formula & space group & system & experiment & method & remark & result \\
\hline
SrCaNCl & R3m & - & - & DFT-r2SCAN & - & density 3.502 g/cm³; mean distance to the nearest neighbour 2.631 Å; lattice constant a 3.770 Å; lattice constant c 20.47 Å; mean distance from the Cl site to its 6 nearest neighbours 3.042 Å \\
In4BNP4 & R3m & fixed Ga4BNP4 cell & - & DFT-r2SCAN & - & mean distance to the nearest neighbour 2.123 Å; mean distance from the In site to its first shell of neighbours 2.256 Å \\
ZrNb5N6 & P-6m2 & - & - & r²SCAN+SOC & - & formation energy -1.39 eV/atom \\
HfPtCuIn & F-43m & - & - & r²SCAN+rVV10 & - & volume 16.8 Å³/atom \\
wurtzite ZnTe & P6_3mc & - & volume = 27.59 Å³/atom (diffraction) & PET-MAD-S 1.6 (machine-learned potential) & - & volume 28.5 Å³/atom \\
SnPtS2Se2 & Imm2 & - & - & GW (G₀W₀@r²SCAN) & - & computed smallest direct gap 1.398 eV \\
NaCl & Cmcm & on the lattice of InCl & unstrained NaCl (Fm-3m): band gap = 9.0 eV & DFT (LDA) & - & computed smallest direct gap 3.669 eV \\
HgP2 & Pna2_1 & +0.75% uniaxial strain parallel to [001] & - & DFT-HSE06 & - & computed smallest direct gap 2.067 eV \\
Ni5SiAs & P4/mmm & +1% uniaxial strain parallel to [001] & - & PET-OMat-S (machine-learned potential) & - & lowest optical phonon at the zone centre (negative if imaginary) 137.0 cm⁻¹ \\
SrHgIn2Ge & I4mm & - & - & DFT-HSE06 & doubtful & density of states within about 0.2 eV of the Fermi level 0.229 states/eV per atom \\
SrSnSO6 & P312 & - & - & BEEF-vdW & - & volume 13.4 Å³/atom \\
HfTaAlC & P-6m2 & - & - & DFT-PBEsol & - & density of states within about 0.2 eV of the Fermi level 0.329 states/eV per atom; shear modulus (Hill average) 120.2 GPa; Young's modulus (Hill average) 293.9 GPa; elastic constant C11 336.6 GPa; elastic constant C12 95.12 GPa; elastic constant C13 108.3 GPa \\
Ru2Rh & I4/mmm & - & - & SOGGA & - & density of states within about 0.2 eV of the Fermi level 0.948 states/eV per atom; mean Fermi velocity 5.422 10⁵ m/s; Drude plasma energy (mean over directions) 8.702 eV; Drude plasma energy (in the basal plane) 9.243 eV; Drude plasma energy (along c) 7.504 eV; resistivity times mean free path, ρλ (mean over directions) 4.630 10⁻¹⁶ Ω m² \\
ordered Ti0.5Zr0.5Se2 & P-3m1 & - & - & rVV10 & - & formation energy -1.18 eV/atom \\
Y3PdAg2 & P4/mmm & - & - & TM & - & formation energy -0.44 eV/atom \\
Mg2Ni3In & R-3m & - & - & DFT-PBEsol & - & resistivity times mean free path, ρλ (in the basal plane) 19.67 10⁻¹⁶ Ω m²; resistivity times mean free path, ρλ (along c) 10.44 10⁻¹⁶ Ω m²; Poisson's ratio (Hill average) 0.301; longitudinal speed of sound in a polycrystal 5.363 km/s; transverse speed of sound in a polycrystal 2.861 km/s; elastic Debye temperature 386.9 K \\
Al3Te2Se & C2/m & - & - & DFT-r2SCAN & - & mean distance from Se to its 6 nearest neighbours 2.793 Å \\
CdYZn4 & P6/mmm & fixed MgYZn4 cell & - & optPBE-vdW & - & density of states within about 0.2 eV of the Fermi level 0.456 states/eV per atom \\
La2Cu2Zn & Immm & - & - & PET-OMat-S (machine-learned potential) & - & bulk modulus 58 GPa \\
Be4ZnCd3Se8 & P1 & - & - & DFT-r2SCAN & - & mean electronic relative permittivity 6.056; long-wavelength refractive index (mean over directions) 2.461 \\
ordered NaBr0.75I0.25 & Pm-3m & - & - & DFT-PBEsol & - & mean electronic relative permittivity 3.066; long-wavelength refractive index (mean over directions) 1.751; birefringence (extraordinary less ordinary index) 0.000 \\
PtNi3 & R-3m & - & - & DFT-HSE06 & - & computed band gap 0.00 eV \\
alpha-TiAu & - & - & - & HISS & - & lowest optical phonon at the zone centre (negative if imaginary) 110.1 cm⁻¹ \\
Pb3SiO6 & R-3 & - & - & AM05 & - & formation energy -1.35 eV/atom \\